Computed values

NbW₂(0 0 1) surface (I4/mmm), 4.8 Å film
functional: DFT (PBE)
WF: 3.93 eV

CoAl₂(112̄0) surface (P3̄m1), 6.9 Å film
functional: DFT (r2SCAN)
remark: doubtful
WF: 4.17 eV

Ru2PtNi (Cm), (010) surface, 4.0 Å film
functional: DFT (r2SCAN)
WF: 4.75 eV

Ag₂CuSn(1 0 0) surface (Pmmn), 9.4 Å film
functional: RPBE
WF: 4.17 eV

AlCu, thin (100)-oriented layer, about 11 Å thick, with In for the outermost Al
functional: DFT (LDA)
WF: 4.42 eV

Nb3Cl8 (P-3m1), sheet, 3 layers
functional: DFT (LDA)
WF: 4.85 eV

ScVSi₄, thin (110)-oriented layer, about 8 Å thick (on the ordered crystal's own axes)
functional: DFT (PBEsol)
WF: 3.90 eV

hcp Tc(101̄0) surface, 11.8 Å film
functional: DFT (r2SCAN)
WF: 4.48 eV
observed: Tc (P63/mmc): work function = 4.88 eV (polycrystal)

RuIrGeSi(1 1 0) surface (P4mm), 10.3 Å film
functional: DFT (PBEsol)
WF: 4.93 eV

Na₄IrO₄(0 0 1) surface (I4/m), 7.0 Å film
functional: DFT (PBE)
WF: 3.27 eV

D0a NbNi₃(1 0 0) surface, 4.2 Å film
functional: DFT (PBEsol)
WF: 4.89 eV

LiSn₂As₂, thin (112̄0)-oriented layer, about 8 Å thick, with Ga for the outermost Sn
functional: DFT (PBEsol)
WF: 4.48 eV

Hf₃Zr₂N₅(1 0 0) surface (C2/m), 9.3 Å film
functional: DFT (PBE)
WF: 3.93 eV

Au₂AgSn(0 0 1) surface (Cmcm), 4.9 Å film
functional: DFT (PBEsol)
WF: 4.61 eV

Fe₄Ni(1 1 0) surface (I4/m), 4.4 Å film
functional: DFT (PBEsol)
WF: 4.16 eV

hexagonal graphite (C), ultrathin sheet, 1 layer
functional: DFT (LDA)
remark: doubtful
WF: 4.49 eV
observed: C (P63/mmc): work function = 4.8 eV (film, 7 layers, Kelvin probe force microscopy in ultra-high vacuum)

ScZrGa₂(1 1 0) surface (Pmmm), 9.6 Å film
functional: DFT (PBEsol)
WF: 3.98 eV

VCrSe₂(101̄0) surface (P3̄m1), 12.6 Å film
functional: DFT (PBEsol)
remark: not the ground state; doubtful
WF: 4.57 eV

NiAl₃(0 1 0) surface (C2/m), 8.3 Å film
functional: WC
WF: 4.11 eV

FeB-type TiSi(0 0 1) surface (Pnma), 7.4 Å film
functional: DFT (PBE)
WF: 3.79 eV

Mn₃Sn(0001) surface (P6₃/mmc), 6.5 Å film
functional: DFT (r2SCAN)
WF: 4.24 eV

CaBi₂(0 0 1) surface (Cmcm), 6.8 Å film
functional: PBEsol+D3(BJ)
WF: 3.89 eV

stage-1 LiC₆(101̄0) surface, 7.5 Å film
functional: DFT (r2SCAN)
WF: 5.72 eV

rock-salt TiN(0 0 1) surface, 6.4 Å film
functional: DFT (PBE)
WF: 2.90 eV
observed: TiN (Fm-3m): work function = 4.7 eV